When the beta-elemental tin(110) surface (12.6 Å thick layer) is calculated with PBE, the theoretical electronic band gap is 0.00 eV. When bulk Sn (I41/amd) is measured, the band gap is 0 eV (a metal, no gap).